{"formula": "Zr₄C₃O", "sg": "Cmmm", "xc": "r²SCAN", "volume [Å³/atom]": 13}
{"formula": "MgZn₂Ge₃As₆", "sg": "C2", "xc": "r²SCAN", "volume [Å³/atom]": 23}
{"formula": "ZnSe", "sg": "P63/mmc", "xc": "PET-OMAD-S (machine-learned potential)", "volume [Å³/atom]": 19, "measured": "ZnSe (F-43m): volume 22.55 Å³/atom (diffraction)"}
{"formula": "BaTa₂O₆", "sg": "C2/m", "xc": "r²SCAN", "volume [Å³/atom]": 16}
{"formula": "hexagonal InGaO₃", "sg": "P6₃/mmc", "xc": "r2SCAN+D3(BJ)", "volume [Å³/atom]": 11, "measured": "volume 11.42 Å³/atom (diffraction)"}
{"formula": "LaCu4In", "sg": "F-43m", "xc": "SOGGA", "volume [Å³/atom]": 16}
{"formula": "GePbSi₂C₃Sn", "sg": "Cm", "xc": "HSEsol", "volume [Å³/atom]": 15}
{"formula": "alpha-B", "sg": "R3̄m", "case": "+0.75% strain applied along the [112̄0] axis", "xc": "rMS-RPBEl", "volume [Å³/atom]": 7, "measured": "unstrained B (R-3m): volume 7.32 Å³/atom (diffraction)"}
{"formula": "In₄P₃Sb", "sg": "Amm2", "case": "(100) in-plane biaxial strain of +1.5%", "xc": "r²SCAN", "volume [Å³/atom]": 29}
{"formula": "Ba₂IrZnO₆", "sg": "Fm3̄m", "case": "at a pressure of 6 GPa", "xc": "MS-B86bl", "remark": "not the ground state", "volume [Å³/atom]": 13}
{"formula": "Mg₂ZnBN₃", "sg": "P6₃/mmc", "xc": "GAM", "volume [Å³/atom]": 13}
{"formula": "Na2Li2Ca4SbAsP2", "sg": "Pm", "xc": "PET-MAD-S 1.6 (machine-learned potential)", "volume [Å³/atom]": 26}
{"formula": "InRhTe2", "sg": "R-3m", "xc": "AM05", "volume [Å³/atom]": 29}
{"formula": "SrZrO3", "sg": "R3c", "xc": "r²SCAN", "remark": "doubtful", "volume [Å³/atom]": 14, "measured": "SrZrO3 (Pnma): volume 13.79 Å³/atom (diffraction)"}
{"formula": "Co3Ga2Ge2", "sg": "Immm", "xc": "PET-OMat-S (machine-learned potential)", "volume [Å³/atom]": 13}
{"formula": "Au6ZnCu2", "sg": "P-1", "xc": "vdW-DF3-opt1", "volume [Å³/atom]": 16}
{"formula": "CsScS₂", "sg": "P6₃/mmc", "case": "at a pressure of 1.5 GPa", "xc": "GGA-PBEsol", "volume [Å³/atom]": 24}
{"formula": "Nb3Al5", "sg": "Fmm2", "xc": "HSE06", "volume [Å³/atom]": 17}
{"formula": "Rb2Ca2SbBi", "sg": "P4mm", "case": "+3% uniaxial strain along [100]", "xc": "SevenNet-0 (machine-learned potential)", "volume [Å³/atom]": 44}
{"formula": "SrNbO₃", "sg": "R3̄c", "xc": "SevenNet-0 (machine-learned potential)", "volume [Å³/atom]": 14, "measured": "SrNbO3 (Pnma): volume 13.07 Å³/atom (diffraction)"}
{"formula": "Al₃P₂As", "sg": "P4̄m2", "xc": "PET-OMat-S+D3(BJ) (machine-learned potential)", "volume [Å³/atom]": 21}
{"formula": "rocksalt AlP", "sg": "Fm3̄m", "xc": "r2SCAN-L", "volume [Å³/atom]": 16}
{"formula": "InAl₃P₂As₂", "sg": "P4̄m2", "case": "+1% strain applied along the [110] axis", "xc": "r²SCAN", "volume [Å³/atom]": 23}
{"formula": "Ge₅Si₃", "sg": "Pm", "case": "(001) in-plane biaxial strain of +2.4%", "xc": "GFN1-xTB (tight binding)", "volume [Å³/atom]": 24}